1. delta-TaN: LDA (VWN) D(E) averaged from about 0.2 eV below to about 0.2 eV above E_F 0.424 states/eV per atom
2. 2H-SiC: revPBE (remark: without LO-TO splitting) highest phonon wavenumber at q = 0 (without LO–TO splitting) 809 1/cm [expt.: SiC (3C (zinc blende), F-43m): highest zone-centre phonon = 797.5 cm⁻¹ (292 K, FTIR reflectance)]
3. monoclinic MgNiO2 in C2/m, no. 12, (001) in-plane biaxial strain of -0.75%: HSE06 highest spin magnetic moment among all atomic sites 1.726 μB
4. orthorhombic CaTi2Mn2O9 in Pmmn, no. 59: PBE+U highest spin magnetic moment among all atomic sites 3.030 μB
5. rhombohedral WNbC2 in R-3m, no. 166, with the lattice vectors of TaNbC2: GGA-PBEsol D(E) averaged from about 0.2 eV below to about 0.2 eV above E_F 0.444 states/eV per atom
6. orthorhombic BiSbTe3 in Pmc2_1, no. 26: GGA-PBE unit cell dimension a 4.345 Å, lattice parameter b 12.10 Å, c-axis length 14.05 Å, D_calc 6.418 g cm⁻³, average nearest-neighbor distance 2.955 Å
7. tetragonal ordered CdSe0.2Te0.8 in I4/mmm, no. 139, at a pressure of 4 GPa: GGA-PBEsol D(E) averaged from about 0.2 eV below to about 0.2 eV above E_F 0.403 states/eV per atom
8. orthorhombic ordered GaAs0.25P0.75 in Amm2, no. 38: SevenNet-l3i5 (machine-learned potential) V/N 21.4 A^3/atom
9. monoclinic ordered In0.5Al0.125Ga0.375P0.75As0.25 in Pm, no. 6, (001) in-plane biaxial strain of -0.8%: SevenNet-l3i5 (machine-learned potential) V/N 24.1 A^3/atom
10. 2H-MoS2 in P6_3/mmc, no. 194, at a pressure of 0.5 GPa: rev-vdW-DF2 theoretical E_g 0.81 eV
11. orthorhombic ordered TiSi0.5Ge0.5 in Pmmm, no. 47: GGA-PBE lowest zone-center optical phonon frequency (negative if imaginary) 81.75 1/cm
12. orthorhombic BeVMn in Ama2, no. 40, (001) in-plane biaxial strain of +1%: GGA-PBEsol D(E) averaged from about 0.4 eV below to about 0.4 eV above E_F 0.858 states/eV per atom, elastic strain energy 2.570 meV per atom, mean in-plane stress σ_∥ (positive = tensile) 4.024 GPa